Computed values

compound; symmetry; system; functional; remark; result; experiment
CuSiO₃ (copper metasilicate); P2₁/m; -; PBEsol+SOC; not the ground state; "highest spin moment of any atom 0.635 μB; largest single-atom μ_orb (magnitude) 0.064 μB"; -
CuFeSe₂ (copper iron selenide); P-42m; -; N12; -; highest spin moment of any atom 2.897 μB; -
GaNbF₆; R-3; Zr incorporated on the Nb sublattice, sublattice concentration 1/4; r²SCAN; -; highest spin moment of any atom 0.179 μB; -
AlCr₄Te₈; F-43m; (001) facet, film thickness 16.6 Å; HSE06; -; highest spin moment of any atom 3.425 μB; -
MnFeNiGa; F-43m; Hg substituting for Ga, 1 in 8; BEEF-vdW; -; highest spin moment of any atom 2.950 μB; -
IrScBaO₆; P312; (11-20) facet, film thickness 10.6 Å; HSE06; -; highest spin moment of any atom 1.388 μB; -
Cu₃P₂O₈; R3; -; PBEsol; not the ground state; highest spin moment of any atom 0.622 μB; Cu3P2O8 (P-1): ordered moment 0.68 μB (for Cu)
SrSnO₃ (strontium stannate); Imma; W incorporated on the Sn sublattice, sublattice concentration 1/6; r²SCAN; doubtful: differences from other cells or methods may come from unequal k-meshes, smearings or other settings; highest spin moment of any atom 1.032 μB; -
MoY₃O₆; R-3; -; r2SCAN+D3(BJ)-ATM; -; highest spin moment of any atom 1.980 μB; -
ScInMnSe3; Cmcm; (110) surface, 3.7 Å film; r²SCAN; not the ground state; highest spin moment of any atom 4.170 μB; -
ZnNiGeO₄; Cmcm; -; TM; not the ground state; highest spin moment of any atom 1.663 μB; -
KFeMo2O8; P-3m1; (10-10) surface, 9.8 Å film; vdW-DF2; -; highest spin moment of any atom 1.308 μB; -
Na₂IrF₆ (sodium hexafluoroiridate(IV)); P-31m; -; PBEsol+SOC; doubtful: the moment doesn't fit the electron count, so bands are partly filled on this k-mesh; "highest spin moment of any atom 0.202 μB; largest single-atom μ_orb (magnitude) 0.424 μB"; -
VOF₂ (vanadyl difluoride); Imm2; -; HSE06+D3; -; highest spin moment of any atom 1.076 μB; -
Os₂GdSi₂; I4/mmm; (100) facet, film thickness 4.1 Å; HSE06; doubtful: the result may have an error that comes from the set-up or the analysis; highest spin moment of any atom 7.024 μB; -
RuBa₂O₂Se₂; C2/m; (010) facet, film thickness 8.0 Å; HSE06; -; highest spin moment of any atom 1.356 μB; -
CeLi₃As₂; P-3m1; -; PBEsol; -; "highest spin moment of any atom 0.820 μB; electronic DOS in a window of about ±0.4 eV centered on the Fermi energy 1.594 states/eV per atom; spin polarization around the Fermi energy 69.14 %"; -
Ca2CuFeO3S; P4/nmm; (100) surface, 3.7 Å film; HSE06; -; highest spin moment of any atom 3.830 μB; -
NpO2; Fm-3m; -; LDA+U; -; highest spin moment of any atom 2.679 μB; -
TaTiO₄; P2/c; (001) facet, film thickness 5.0 Å; r²SCAN; -; highest spin moment of any atom 0.415 μB; -
Mo₃Zn₂O₈; P6₃mc; vanadium incorporated on the Zn sublattice (4-fold site), sublattice concentration 1/4; r²SCAN; doubtful: two programs disagree under PBEsol; highest spin moment of any atom 1.784 μB; -
åkermanite-type CoBa₂Ge₂O₇; -; -; PBEsol; -; highest spin moment of any atom 2.421 μB; ordered moment 2.7 μB (melilite type, orthorhombic Cmm2 description, single crystal, for Co, 4 K, spherical neutron polarimetry)
Zn₂TiO₄ (zinc orthotitanate); Imma; Li incorporated on the Zn sublattice (4-fold site), sublattice concentration 1/8; r²SCAN; -; highest spin moment of any atom 0.155 μB; -
AlCoLa₂O₆; R-3; (11-20) facet, film thickness 5.4 Å; r2SCAN+rVV10; -; highest spin moment of any atom 2.906 μB; -